Simulation summary

| formula | symmetry | system | theory | remark | result | experimental value |
|---|---|---|---|---|---|---|
| LiScPtSn | F-43m | - | AM05 | - | hole eff. mass (directional harmonic avg.) 0.352 m_e | - |
| Sr2MgB2O6 | C2/m | - | DFT-HSE06 | - | calculated E_gap 6.57 eV | optical gap = 7.21 eV (single crystal, UV cut-off edge in transmission) |
| Zn2GeSiSb4 | I-42m | - | DFT-r2SCAN | metallic, and in good metals electrons carry most of the heat; the lattice part leaves out scattering by electrons, so may be too high | lowest optical phonon frequency at Γ (imaginary shown as negative) 56.07 1/cm; κl,avg (300 K) 19.43 W m-1 K-1; phonon thermal conductivity perpendicular to the c-axis at 300 K 20.55 W m-1 K-1; lattice thermal conductivity in the c direction at 300 K 17.20 W m-1 K-1; directionally averaged lattice thermal conductivity at 300 K without isotope scattering 20.11 W m-1 K-1 | - |
| CeSeH | P6_3/mmc | - | DFT-PBEsol | - | average volume per atom 17.5 Å³ per atom | - |
| Lu2Pt2Al | C2/m | - | DFT-PBEsol | - | average volume per atom 19.4 Å³ per atom | - |
| GeS2 | I-42d | under biaxial strain of +3% in the (001) plane, other dimensions fixed | DFT-PBEsol | without LO-TO splitting | maximum zone-center phonon frequency (no LO-TO splitting) 394 1/cm | - |
| Sc3C2 | P-3m1 | - | DFT-HSE06 | - | average volume per atom 16.7 Å³ per atom | - |
| TaF4 | I4/mmm | - | rVV10 | - | average volume per atom 13.2 Å³ per atom | - |